DFT results

Experimentally, AlN (F-43m) has a highest zone-centre phonon of 646 cm⁻¹ (film, infrared spectroscopic ellipsometry). With PBEsol, we obtain for wurtzite aluminum nitride ((101̄0) in-plane biaxial strain of -2.4%, no out-of-plane cell relaxation) (remark: without LO-TO splitting) a highest phonon wavenumber at q = 0 (without LO–TO splitting) of 753 cm-1. Calculations on As1 Ce2 Ga1 Sb4 in I4mm with PET-OMat-S (machine-learned potential) yield an elastic stiffness c44 of 19.49 GPa, a polycrystalline Poisson's ratio ν (Hill average) of 0.344, a longitudinal wave velocity of the polycrystalline aggregate of 3.434 km/s, a polycrystalline shear wave velocity of 1.676 km/s and a Debye temperature derived from elastic moduli of 191.6 K. Calculations on Cl2 Sb2 Sc1 Ta1 in P2/m (at p = 8 GPa) with LDA yield a calculated energy band gap of 0.00 eV. With r2SCAN, we obtain for Al1 La1 Nb1 O6 Pb1 in F4̄3m (+1% equibiaxial strain in (111)) a cell volume per atom of 12.2 Å³/atom. With vdW-DF-C09, we obtain for Na4AsBr in I4/mmm (-2% biaxial strain in the (001) plane) (remark: without LO-TO splitting) a highest phonon wavenumber at q = 0 (without LO–TO splitting) of 231 cm-1. In the lab, unstrained Ti3Ga (P63/mmc) shows a volume of 16.54 Å³/atom (diffraction). Calculations on D019 Ti₃Ga (uniaxial strain ∥ [112̄0]: -1.5%) with rev-vdW-DF2 yield a cell volume per atom of 16.0 Å³/atom. With LDA, we obtain for In2GaP2Bi in P3m1 (-0.5% biaxial strain in the (0001) plane) a cell volume per atom of 26.4 Å³/atom. With vdW-DF-C09, we obtain for Ir3 O8 V1 in Cmmm (same cell size and shape as Nb₃VO₈) a total magnetic moment per atom of 0.03 Bohr magnetons per atom. With PBEsol, we obtain for rhombohedral LAO an electron effective mass m* of 0.83 m_e. With PET-MAD-S 1.6 (machine-learned potential), we obtain for Se2 Sn3 Te1 in Immm a minimum optical phonon frequency ω_min at the Γ point (imaginary modes negative) of -67.21 cm-1. Calculations on Ru2 Si2 Y1 in I4/mmm (at p = 4 GPa) with LDA yield an average DOS within approximately ±0.2 eV of the Fermi level of 0.504 states/eV per atom. Calculations on SrAu2 in P6/mmm with PBE (remark: without LO-TO splitting) yield a highest phonon wavenumber at q = 0 (without LO–TO splitting) of 115 cm-1. Calculations on As2 Cd1 Sr1 Zn1 in P3m1 (+2% equibiaxial strain in (0001)) with r2SCAN+D4 yield a calculated energy band gap of 0.35 eV. Calculations on B6 Ir20 Mn3 in Fm3̄m with PBE yield a formation energy per atom of -0.09 eV/atom. Calculations on Al2 N5 Sc2 Y1 in R3̄m with PBE yield a cell volume per atom of 10.9 Å³/atom. With PBEsol, we obtain for ordered Al₀.₅Ga₀.₅BN₂ in P4̄2m (remark: without LO-TO splitting) a highest phonon wavenumber at q = 0 (without LO–TO splitting) of 939 cm-1.